First-principles data

PbSi3C3Sn in #156, 2D sheet, N = 2 layers
functional: DFT-r2SCAN
remark: doubtful: the k-mesh, or the interpolation on it, may be too coarse
density of electronic states g(E) within roughly 0.2 eV on either side of the Fermi level: 0.183 states/eV per atom

ordered ZnS0.5Se0.5 in #160, Sb_S center, 1 in every 7 substituted
functional: DFT-PBEsol
net magnetic moment of the simulation cell (spin only): 0.986 μ_B
largest single-site spin moment (m_max): 0.200 μ_B

TiNbSi4 in #38, neutral Va_Si center (site 1 of 4), 30-atom supercell, elemental reference states
functional: DFT-PBEsol
formation energy E_f: 0.02 eV

Rh(110) surface, slab thickness = 10.7 Å
functional: DFT-PBEsol
E_surf: 2.83 J/m^2

ordered Mg0.8Zn0.2O in #12, Cl_O center (next to 4 Mg and 2 Zn), 1 in every 15 substituted
functional: DFT-PBE
cell length a: 10.24 Å
b lattice parameter: 3.074 Å
c: 7.608 Å
⟨dNN⟩ (dopant site, 6-fold coordination): 2.426 Å
change in average atomic volume: 7.340 %

HfZr2TiO8 in #8, neutral Va_O center (site 7 of 8), 36 atoms per supercell
functional: DFT-HSE06
calculated maximum gap around the Fermi energy: 3.367 eV
calculated energy gap between occupied and unoccupied states: 1.110 eV

AlInGa4Se6, 2D sheet
functional: LAK
remark: doubtful: it includes the strain energy of another functional's geometry
E_form: -0.70 eV per atom

Ag5SbS4 in #36
functional: DFT-PBEsol
cell volume per atom: 20.0 Å^3/atom
measured: volume = 21.06 Å³/atom (diffraction)

AlN, neutral Va_Al center, supercell size: 36 atoms, chemical potential limit: N-rich
functional: PET-OMat-S (machine-learned potential)
formation energy E_f: 6.55 eV

BaMg2Tl in #225, Zn_Tl center, 1 in every 8 substituted
functional: DFT-r2SCAN
energy of substitution: 0.56 eV

V2RuCoGe2(100) surface in #31, slab thickness = 7.6 Å
functional: DFT (LDA)
density of electronic states g(E) within roughly 0.2 eV on either side of the Fermi level: 0.911 states/eV per atom

BiSbI3Br3, 2D sheet
functional: PET-OMAD-S+D3(BJ) (machine-learned potential)
E_form: -0.73 eV per atom

orthorhombic Bi2Se3 in Pnma
functional: PET-OMAD-S (machine-learned potential)
cell volume per atom: 27.5 Å^3/atom
measured: volume = 28.11 Å³/atom (diffraction)

ZnAg3 in P63/mmc
functional: r2SCAN+D4
density of electronic states g(E) within roughly 0.2 eV on either side of the Fermi level: 0.249 states/eV per atom

CaZn5 in #191
functional: DFT-r2SCAN
remark: doubtful
density of electronic states g(E) within roughly 0.4 eV on either side of the Fermi level: 0.311 states/eV per atom

TiTaRu2(110) surface in #123, slab thickness = 4.3 Å
functional: DFT-PBEsol
mean nearest-neighbor separation: 2.551 Å
film thickness (nucleus to nucleus): 2.162 Å
shortest interatomic distance: 2.548 Å